First-principles data

| crystal | space group | case | theory | remark | theoretical band gap [eV] | experiment |
|---|---|---|---|---|---|---|
| WSTe | P-3m1, No. 164 | 2D sheet, 1 layer | LDA | - | 1.24 | - |
| carbon (C) | R-3m, No. 166 | - | revTPSS | - | 0.00 | C (diamond, Fd-3m): band gap 5.4 eV (0 K) |
| hcp rhodium metal | - | (0001) slab, 8.8 Å film | LDA | - | 0.00 | bulk Rh (Fm-3m): band gap 0 eV (a metal, no gap) |
| WNbO4 | Cmmm, No. 65 | (100) slab, 7.0 Å film | LDA | - | 0.00 | - |
| In2NAs | P3m1, No. 156 | (11-20) slab, 5.8 Å film | GGA-PBEsol | - | 0.35 | - |
| K8Se3S | Pm-3m | - | r²SCAN | - | 2.58 | - |
| tetragonal germania | - | (101) slab, 9.7 Å film | GGA-PBE | - | 1.76 | bulk GeO2 (rutile, P42/mnm): band gap 4.68 eV |
| half-Heusler lanthanum platinum bismuthide | - | - | r²SCAN | - | 0.00 | - |
| NbTa2N3 | Amm2, No. 38 | (010) slab, 7.3 Å film | GGA-PBE | - | 0.00 | - |
| tellurium (Te) | - | (0001)-oriented slab, about 8 Å thick, with S for the outermost Te | HSE | - | 0.00 | - |
| Sb2SeTe2 | R3m | sheet, 3 layers | vdW-DF-cx | doubtful: the gap is so narrow that the bands may be crossed or inverted | 0.14 | bulk Sb2SeTe2 (R-3m): band gap 0.34 eV (296 K, optical transmission) |
| chalcopyrite ZnSnP2 | I-42d | (110) surface, 4.0 Å film | GGA-PBEsol | - | 1.11 | bulk ZnSnP2 (I-42d): band gap 1.66 eV (298 K, direct) |